According to r2SCAN meta-GGA, orthorhombic CrNi2S4 (Imma) has a formation enthalpy of -0.67 eV per atom. At the r2SCAN meta-GGA level, tetragonal Al5FeMn4 (P4/mmm) shows a formation enthalpy of -0.30 eV per atom. According to r2SCAN meta-GGA, orthorhombic Mn4Zr3Si4 (Immm) has a formation enthalpy of -0.67 eV per atom. According to r2SCAN meta-GGA, orthorhombic LaPS3 (Pna2_1) has a formation enthalpy of -1.36 eV per atom. At the r2SCAN meta-GGA level, monoclinic MoW3V6 (P2_1/m) (spin polarisation off) shows a formation enthalpy of -0.07 eV per atom. At the r²SCAN+rVV10 level, tetragonal SnHgTl2Se4 (I-42m) shows a formation enthalpy of -0.44 eV per atom. At the r2SCAN meta-GGA level, Ti3VSe6 (R-3) shows a formation enthalpy of -1.30 eV per atom. At the r2SCAN meta-GGA level, InTi4N3 (P63/mmc) shows a formation enthalpy of -1.59 eV per atom. According to r²SCANh, monoclinic ZrAg3F7 (Cm) has a formation enthalpy of -2.53 eV per atom. At the r2SCAN meta-GGA level, monoclinic Cr2Fe5Li5O12 (C2) shows a formation enthalpy of -1.97 eV per atom. At the r2SCAN meta-GGA level, tetragonal TiHfN2 (P4/mmm) shows a formation enthalpy of -1.89 eV per atom. According to r2SCAN meta-GGA, NiB (Cmcm) has a formation enthalpy of -0.24 eV per atom. Experiment gives NiB (Cmcm) a formation enthalpy of -46 kJ/mol (quoted from thermochemical reference data). According to r2SCAN meta-GGA, double perovskite MoZnBa2O6 has a formation enthalpy of -2.59 eV per atom. At the r2SCAN meta-GGA level, hexagonal InRhPr (P-62m) shows a formation enthalpy of -0.78 eV per atom. At the r²SCAN+rVV10 level, tetragonal PbLa2Te (P4/mmm) shows a formation enthalpy of -1.38 eV per atom. According to r2SCAN meta-GGA, B-phase vanadium dioxide has a formation enthalpy of -2.64 eV per atom. In the lab, V2O4 (P21/c) shows a formation enthalpy of -342 kcal/mol (298 K). At the r²SCAN+rVV10 level, Ba(PF6)2 (P-4m2) shows a formation enthalpy of -3.16 eV per atom. At the r²SCAN+rVV10 level, Cu2ZnGeTeS3 (Cm) shows a formation enthalpy of -0.44 eV per atom. At the r2SCAN meta-GGA level, cubic Al2CoTa3C (Fd-3m) shows a formation enthalpy of -0.61 eV per atom. At the r2SCAN meta-GGA level, orthorhombic SnLa3Si (Cmmm) shows a formation enthalpy of -0.76 eV per atom. At the r²SCAN+rVV10 level, orthorhombic lanthanum monogermanide (Pnma) (spin polarisation off) shows a formation enthalpy of -0.95 eV per atom. At the GGA-PBEsol level, trigonal AlCo3Fe2 (P-3m1) shows a formation enthalpy of -0.22 eV per atom. At the r2SCAN meta-GGA level, tetragonal Ni2Th3B2C3 (I4/mmm) shows a formation enthalpy of -0.54 eV per atom. According to HSE06 hybrid DFT, Ba3Ti4O9 (R-3m) has a formation enthalpy of -2.98 eV per atom. At the r2SCAN meta-GGA level, tetragonal SrGeN (P4/nmm) shows a formation enthalpy of -0.68 eV per atom. At the r2SCAN meta-GGA level, hexagonal AgLi2P (P6_3/mmc) shows a formation enthalpy of -0.55 eV per atom. At the r²SCAN0 level, tetragonal Ga2Sr3O6 (I4/mmm) shows a formation enthalpy of -2.67 eV per atom. According to r2SCAN meta-GGA, orthorhombic CrHfSi (Pnma) has a formation enthalpy of -0.60 eV per atom. According to r²SCAN+rVV10, rhombohedral MnGe2Se4 (R-3m) has a formation enthalpy of -0.43 eV per atom. At the r2SCAN meta-GGA level, Ba2Bi2O5 (P21/c) shows a formation enthalpy of -2.09 eV per atom. At the r2SCAN meta-GGA level, tetragonal Fe7Ge (P4/mmm) shows a formation enthalpy of 0.02 eV per atom. According to r²SCAN+rVV10, hexagonal Sc2AsSe (P6_3/mmc) has a formation enthalpy of -1.79 eV per atom.